P-AuBr, -1% uniaxial deformation along [100]; PBE+D3(BJ); lowest optical phonon frequency at Γ (imaginary shown as negative): 21.29 1/cm; one-third of the trace of the high-frequency dielectric tensor: 6.365; long-wavelength refractive index n∞ averaged over polarisation directions: 2.523
GaLiF₄ (No. 215); PBE (remark: without LO-TO splitting); highest optical phonon frequency at Γ: 598 1/cm
AlTaO4 (I-4m2); SevenNet-l3i5 (machine-learned potential); atomic volume: 11.8 A^3/atom; vs expt.: AlTaO4 (C2/m): volume = 11.73 Å³/atom (diffraction)
BiI (No. 194); LDA (remark: doubtful); electronic DOS in a window of about ±0.2 eV centered on the Fermi energy: 1.038 states/eV per atom